{"compound": "BaAu3Ni2", "space_group": "P6/mmm", "method": "HSE06", "bulk modulus [GPa]": 102}
{"compound": "SrB₂PtO₆", "space_group": "R3̄", "system": "ε_biax = -3.6% in the (0001) plane, all other strains zero", "method": "HSE06", "mean electron effective mass [electron masses]": 1.73}
{"compound": "Hg₂ZnSeTe₂", "space_group": "P3m1", "method": "r2SCAN", "volume [Å³ per atom]": 31.2}
{"compound": "Cr2TaWN4", "space_group": "P3m1", "method": "PBEsol+DMFT", "largest lasting moment of a d shell in the paramagnet [μB]": 0.506, "largest instantaneous moment of a d shell [μB]": 1.981, "mass enhancement of the quasiparticles": 1.270}
{"compound": "Na₃Sc₃Ga₂N₆", "space_group": "P6̄", "system": "-0.8% isotropic strain within the (0001) plane", "method": "r2SCAN", "volume [Å³ per atom]": 13.2}
{"compound": "Zn2HgTe3", "space_group": "P1", "system": "-1.2% uniaxial strain along [001]", "method": "PBEsol", "volume [Å³ per atom]": 26.7}
{"compound": "LiNbO2", "space_group": "P63/mmc", "system": "+3% uniaxial strain along [1-100], other dimensions held", "method": "HSE06", "calculated band gap [eV]": 2.17}
{"compound": "EuNiGa₆", "space_group": "P4/mmm", "method": "MACE-MPA-0 (machine-learned potential)", "lowest optical phonon at the zone centre (negative if imaginary) [cm⁻¹]": 55.88}
{"compound": "Pd6InGe", "space_group": "Fmmm", "method": "r2SCAN", "volume [Å³ per atom]": 15.5}
{"compound": "Sc₃Y₂Ga₂N₇", "space_group": "R3m", "method": "TASK", "calculated band gap [eV]": 1.24}
{"compound": "Pb9Sb8S21", "space_group": "C2/c", "method": "DD-RSH-CAM", "calculated band gap [eV]": 2.23, "observed": "band gap = 1.5 eV (powder, diffuse reflectance absorption edge)"}
{"compound": "InCuSc₂O₄", "space_group": "P6̄m2", "method": "PBEsol", "shear modulus (Hill average) [GPa]": 52.01, "Young's modulus (Hill average) [GPa]": 138.1, "elastic constant C11 [GPa]": 211.9, "elastic constant C12 [GPa]": 71.31, "elastic constant C13 [GPa]": 79.44, "elastic constant C33 [GPa]": 350.2}
{"compound": "La2PbI2", "space_group": "R-3m", "system": "+0.5% biaxial strain in the (001) plane", "method": "rev-vdW-DF2", "volume [Å³ per atom]": 40.3}
{"compound": "Rb₂FeSe₂O₆", "space_group": "R3̄m", "system": "same cell size and shape as K₂FeSe₂O₆", "method": "PBEsol", "elastic constant C44 [GPa]": 16.82, "largest spin moment on one atom [μB]": 3.474, "Poisson's ratio (Hill average)": 0.331, "longitudinal speed of sound in a polycrystal [km/s]": 4.848, "transverse speed of sound in a polycrystal [km/s]": 2.439, "elastic Debye temperature [K]": 331.4}
{"compound": "AuRhO2", "space_group": "P63/mmc", "method": "N12", "remark": "doubtful", "static dielectric constant": 15.0}
{"compound": "ErLuNi2Ga4", "space_group": "Amm2", "method": "MACE-MPA-0 (machine-learned potential)", "shear modulus (Hill average) [GPa]": 49.46, "Young's modulus (Hill average) [GPa]": 126.5, "Poisson's ratio (Hill average)": 0.279, "longitudinal speed of sound in a polycrystal [km/s]": 4.194, "transverse speed of sound in a polycrystal [km/s]": 2.323, "elastic Debye temperature [K]": 301.3}
{"compound": "CaCu", "space_group": "Pm3̄m", "system": "same cell size and shape as CaZn", "method": "LDA", "density of states within about 0.2 eV of the Fermi level [states/eV per atom]": 0.764, "mean Fermi velocity [10⁵ m/s]": 5.932}
{"compound": "Cd3Sn2SeTe4", "space_group": "Imm2", "system": "on the lattice of Pb3Sn2SeTe4", "method": "r2SCAN", "density of states within about 0.2 eV of the Fermi level [states/eV per atom]": 0.202}
{"compound": "HfTa2VS8", "space_group": "P2/m", "method": "HSE03", "largest spin moment on one atom [μB]": 1.772}
{"compound": "otavite (CdCO3)", "space_group": "R-3c", "method": "vdW-DF2", "hole mass (harmonic mean over directions) [m_e]": 1.899}
{"compound": "zirconium digermanide", "space_group": "P6₂22", "method": "HSE06", "density of states within about 0.2 eV of the Fermi level [states/eV per atom]": 0.334, "shear modulus (Hill average) [GPa]": 97.35, "Young's modulus (Hill average) [GPa]": 231.6, "elastic constant C11 [GPa]": 259.4, "elastic constant C12 [GPa]": 48.40, "elastic constant C13 [GPa]": 43.18}
{"compound": "NaCl-type tin(II) selenide", "method": "rMS-RPBEl", "calculated band gap [eV]": 0.00, "observed": "SnSe (orthorhombic GeS type, Pnma): band gap = 0.9 eV"}
{"compound": "Hf₂Sn₃Se₁₀", "space_group": "C2/m", "system": "+1.5% isotropic strain within the (001) plane", "method": "r2SCAN+D3(BJ)", "volume [Å³ per atom]": 26.7}
{"compound": "NbW3S3Se5", "space_group": "P3m1", "method": "PBEsol+DMFT", "largest lasting moment of a d shell in the paramagnet [μB]": 0.223, "largest instantaneous moment of a d shell [μB]": 1.692, "mass enhancement of the quasiparticles": 1.111}